According to HSE06, tetragonal SrCaTi2O6 (space group I-42m) (-2.4% biaxial strain parallel to (001)) has a calculated VBM–CBM gap of 3.77 eV.

According to HSE06@PBE, hexagonal cesium cadmium bromide (CsCdBr3) (space group P63/mmc) (-1% uniaxial strain parallel to [11-20]) has a calculated VBM–CBM gap of 3.95 eV. In experiments on unstrained CsCdBr3 (P63/mmc), the optical gap is 4.1 eV (experimental value quoted from earlier work).

At the HSE06@PBE level, InAlN2 (space group R-3m) shows a calculated VBM–CBM gap of 3.02 eV. When Al0.5In0.5N (alloy, wurtzite, P63mc) is measured, the optical gap is 2.56 eV (film, sputtered on sapphire, degenerate n-type 10^20-10^21 cm-3, Burstein-Moss shifted).

At the LDA level, orthorhombic nickel monosilicide (NiSi) (space group Pmmn) (+3.6% [010] uniaxial strain, lateral dimensions fixed) shows a calculated VBM–CBM gap of 0.00 eV. When unstrained NiSi (Pnma) is measured, the band gap is 0 eV (a metal, no gap).